[HSE06] Cu2 S4 Ti1 Zn1 (P4̄2m, No. 111): energy of formation = -0.9 eV/atom
[r2SCAN+rVV10] K3TaSe5 (P21), no spin: energy of formation = -1.1 eV/atom
[r²SCAN] Ba2CuFeO6 (P4/mmm): energy of formation = -1.8 eV/atom
[PBE] Be1 N1 Ni1 Sc1 (P4/nmm, No. 129): energy of formation = -1.0 eV/atom
[r2SCAN+rVV10] CdI2-type PdTe₂: energy of formation = -0.3 eV/atom; vs experimental value: formation enthalpy = -75.75 kJ/mol (298.15 K, solution calorimetry)
[PBE] H6 K2 O6 Sn1 (R3̄, No. 148): energy of formation = -1.3 eV/atom
[r²SCAN] Co1 Hf2 Ni1 (Fm3̄m, No. 225): energy of formation = -0.4 eV/atom
[r²SCAN] Ga1 Mn3 Zn1 (I4mm, No. 107): energy of formation = -0.1 eV/atom
[vdW-DF3-opt2] SnNH (P213): energy of formation = -0.1 eV/atom
[r2SCAN+U] Ba1 Mo2 O4 (Cmcm, No. 63): energy of formation = -2.2 eV/atom
[r2SCAN+U] Fe1 Li1 Ni2 O4 (P4/mmm, No. 123): energy of formation = -1.5 eV/atom
[r²SCAN] Cs1 In5 Ni3 (P6/mmm, No. 191): energy of formation = -0.2 eV/atom
[r²SCAN] B2 HfCo (Pm-3m), no spin: energy of formation = -0.2 eV/atom; vs experimental value: HfCo (Pm-3m): formation enthalpy = -95 kJ/mol (experimental value quoted from Guo and Kleppa)
[r2SCAN+rVV10] Au1 Br1 Te2 (Cmcm, No. 63): energy of formation = -0.2 eV/atom
[r2SCAN+rVV10] Cl6 Cr2 Cs1 Rb1 (Cc, No. 9): energy of formation = -1.9 eV/atom
[HSE06] Fe2 O3 (P3̄1c, No. 163): energy of formation = -1.7 eV/atom; vs experimental value: Fe2 O3 (α, R-3c): formation enthalpy = -824.2 kJ/mol (298 K)
[r2SCAN+rVV10] F39 K35 (P2/m, No. 10): energy of formation = -2.8 eV/atom
[r2SCAN+rVV10] B3 Na2 O1 (Cmcm, No. 63): energy of formation = -0.6 eV/atom
[r²SCAN] Ca1 Cd1 Cl2 F2 (P4mm, No. 99): energy of formation = -2.7 eV/atom
[r2SCAN+rVV10] Cl1 O2 Sb1 Sr1 (Cmmm, No. 65): energy of formation = -2.3 eV/atom
[r²SCAN] Co4 Fe1 Ge3 (Im3̄m, No. 229): energy of formation = -0.1 eV/atom
[r²SCAN] Ca1 Hf2 O6 Sr1 (Pmn2₁, No. 31): energy of formation = -3.6 eV/atom
[r2SCAN+rVV10] Hg1 Rb2 Se1 (Fm3̄m, No. 225): energy of formation = -0.9 eV/atom
[r2SCAN+rVV10] K1 N3 (R3̄m, No. 166): energy of formation = -0.2 eV/atom; vs experimental value: K1 N3 (I4/mcm): formation enthalpy = -1.4 kJ/mol (298 K)
[r²SCAN] Bi1 O8 Pt2 Sc1 (C2/m, No. 12): energy of formation = -1.3 eV/atom
[r²SCAN] In1 Mn1 Ni4 (P4/mmm, No. 123): energy of formation = -0.1 eV/atom
[r2SCAN+rVV10] Cd3 Ga1 Sb3 (Pna2₁, No. 33): energy of formation = 0.0 eV/atom
[r2SCAN+U] Ac2 Fe1 Mn1 O6 (P1̄, No. 2): energy of formation = -2.9 eV/atom
[r2SCAN+U] Cl3 Cr1 Cs1 (P3₁21, No. 152): energy of formation = -1.8 eV/atom
[HSE06] Ag2 Cd1 O2 (P4₁2₁2, No. 92): energy of formation = -0.4 eV/atom
[PBE] Ce2 N11 Ti7 (C2/m, No. 12): energy of formation = -1.5 eV/atom